## rhombohedral Pb₃CdSe₂Te₂ (#160), +0.75% shear strain between [11-20] and [1-100]
PBEsol results
remark: doubtful
conduction-band effective mass: 0.18 m₀

## orthorhombic ordered Ge₀.₆₂₅Si₀.₃₇₅ (#25), -0.75% uniaxial strain along [100]
GFN1-xTB (tight binding) results
E_strained − E_unstrained: 0.419 meV per atom
uniaxial stress σ (positive in tension): -0.771 GPa

## tetragonal Cd₂ZnTe₃ (#119), -3% biaxial strain in the (001) plane
PBE results
remark: doubtful
E_strained − E_unstrained: 9.289 meV per atom

## orthorhombic ordered LiCl₀.₇₅Br₀.₂₅ (#65), -2% uniaxial strain along [100]
revPBE results
lowest zone-centre optic mode frequency (negative when imaginary): 47.31 cm-1

## monoclinic ordered Cd₀.₅Hg₀.₅I₂ (#12)
LDA results
VRH shear modulus G: 11.10 GPa
VRH-averaged elastic modulus E: 28.93 GPa
νH: 0.303

## W2MoSi6 (C222), -0.5% biaxial strain in the (001) plane
PBE results
longest Si–X distance (X = first-shell neighbor): 2.684 angstrom
out-of-plane strain normal to (001): 0.332 %

## monoclinic LiCo₂GaO₄ (#12), +3% biaxial strain in the (001) plane
r2SCAN results
atomic volume: 10 A^3/atom

## Hf2ZrMoN4 (P-6m2), P-6m2 order with 0% unlike pairs
LDA results
remark: doubtful: it includes the strain energy of another functional's geometry
relative energy vs. P3m1 ordering: 3.202 meV per atom

## Sn3GeTe3Se (R3m), -3% biaxial strain in the (0001) plane
r2SCAN results
atomic volume: 31 A^3/atom

## defect chalcopyrite CdGa₂Se₄, +3% biaxial strain in the (001) plane
LDA results
atomic volume: 25 A^3/atom
measured: unstrained CdGa2Se4 (I-4): volume = 25.28 Å³/atom (diffraction)

## hexagonal KCo₂Zn₉ (#191)
optB88-vdW results
DOS near EF (about ±0.4 eV): 0.547 states/eV per atom

## GeSi3 (P-6m2), -0.75% biaxial strain in the (11-20) plane
PBEsol results
atomic volume: 21 A^3/atom

## rhombohedral In₅BN₆ (#146)
WC results
remark: doubtful: the gap is so narrow that the bands may be inverted
conduction-band effective mass: 0.04 m₀

## tetragonal WMoO₅ (#107)
PBEsol results
atomic volume: 18 A^3/atom

## zincblende CdSe
PET-OMat-S (machine-learned potential) results
atomic volume: 30 A^3/atom
measured: CdSe (P63mc): volume = 28.05 Å³/atom (diffraction)

## orthorhombic LuTaO₄ (#65)
SevenNet-l3i5 (machine-learned potential) results
VRH shear modulus G: 81.23 GPa
VRH-averaged elastic modulus E: 212.6 GPa

## trigonal Ge₅C₇ (#156)
PBE results
volumetric mass density: 5.307 g/cc
mean nearest-neighbor separation: 1.817 angstrom
cell parameter a: 2.951 angstrom
cell parameter along the c axis: 18.56 angstrom
average distance from the C site to its 4 nearest neighbors: 1.780 angstrom

## trigonal SnO₂ (#164)
LDA results
atomic volume: 13 A^3/atom
measured: SnO2 (P42/mnm): volume = 11.92 Å³/atom (diffraction)

## trigonal MgHg₂S₂Se (#156)
r2SCAN+D3(BJ)-ATM results
atomic volume: 26 A^3/atom

## trigonal TiMoN₂ (#164), at 15 GPa
PBEsol results
volume strain εV: -4.052 %

## hexagonal HfLu (#187)
PBE results
atomic volume: 25 A^3/atom

## tetragonal YBaCuRuO₅ (#99)
MACE-MPA-0 (machine-learned potential) results
VRH shear modulus G: 45.40 GPa
VRH-averaged elastic modulus E: 119.7 GPa
elastic stiffness constant C11: 252.5 GPa
elastic stiffness constant C12: 146.3 GPa
elastic stiffness constant C13: 59.79 GPa
elastic stiffness constant C33: 104.3 GPa

## monoclinic In₅GaN₆ (#6)
PET-OMat-S (machine-learned potential) results
formation energy from the elements: 0.0 eV atom⁻¹

## trigonal Al₆P₃As₂Sb (#156), on the lattice of Ga6P3As2Sb
PBEsol results
calculated smallest direct gap: 0.387 eV

## orthorhombic RuMoSi₄ (#67)
MACE-MPA-0 (machine-learned potential) results
remark: without LO-TO splitting
highest Γ-point phonon frequency: 353 cm-1

## trigonal TiMoSTe₃ (#156), -2.25% uniaxial strain along [0001]
rev-vdW-DF2 results
atomic volume: 24 A^3/atom

## ThNi2Ge2 (I4/mmm), +0.75% biaxial strain in the (001) plane
LAK results
DOS near EF (about ±0.2 eV): 0.517 states/eV per atom

## Ga5PAs3Sb (Cm)
r2SCAN results
average distance from the Ga site to its 4 nearest neighbors: 2.477 angstrom

## trigonal ordered In₀.₅Ga₀.₅N (#156)
PBEsol results
volumetric mass density: 6.586 g/cc
mean nearest-neighbor separation: 1.993 angstrom
cell parameter a: 3.354 angstrom
cell parameter along the c axis: 5.501 angstrom
average distance from the Ga site to its 4 nearest neighbors: 1.998 angstrom

## cubic CuAlCr₄S₈ (#216)
PBE results
maximum spin magnetic moment on a single atom: 2.953 μ_B
measured: ordered moment = 2.2 μB (for Cr, 2 K, powder neutron diffraction)

## L10 NiCu (#123)
SevenNet-l3i5 (machine-learned potential) results
formation energy from the elements: 0.0 eV atom⁻¹

## cubic AlN (#216)
GW (G0W0 from PBE) results
calculated energy band gap: 4.7 eV
measured: band gap = 5.34 eV (zincblende)